Simulation summary

Compound, Space group, System, Method, Remark, Result, expt.
FeCoNi, #107, -, PET-OMat-S (machine-learned potential), -, Voigt–Reuss–Hill shear modulus 56.86 GPa; E_VRH 153.6 GPa; single-crystal elastic constant C11 317.3 GPa; single-crystal elastic constant C12 66.26 GPa; single-crystal elastic constant C13 132.4 GPa; single-crystal elastic constant C33 244.6 GPa, "FeCoNi (Fm-3m): shear modulus 60 GPa (polycrystal), Young's modulus 162 GPa (polycrystal)"
chromium(IV) oxide, -, "film, in (001) orientation,, thickness of about 7 Å, with substitution of the outermost O by Se", GGA-PBE, -, mean density of states in a window of roughly ±0.2 eV centred on E_F 0.564 states/eV per atom; spin polarisation near the Fermi level 71.75 %; largest atomic spin magnetic moment 2.719 μ_B, -
Hg5STe4, #160, -, GGA-PBEsol, -, ΔE_f -0.17 eV per atom, -
Ge2Si, #31, "(100) slab, H-capped slab of thickness 7.8 Å", DFT-LDA, -, ionization potential 4.64 eV, -
beta-tritin tetranitride, #176, "(0001) slab, 3.5-Å-thick slab", DFT-LDA, -, ionization potential 6.36 eV, Sn3N4 (Fd-3m): ionisation energy 5.9 eV (film)
CoIr3Si4, Pm, -, MACE-MPA-0 (machine-learned potential), -, mean atomic volume 13.8 Å³ per atom, -
SnSi7, #146, "neutral vacancy on the tin sublattice (V(Sn)), 32-atom supercell", B3LYP, -, calculated ε(lowest unoccupied) − ε(highest occupied) 0.000 eV; largest atomic spin magnetic moment 0.000 μ_B, -
Ta3Nb3CP5, R32, -, GGA-PBE, doubtful: the cell and its end members may not have kept one structure, "E_mix (ref. TaNbC2 and TaNbP2, both P-6m2) 48.10 meV atom⁻¹", -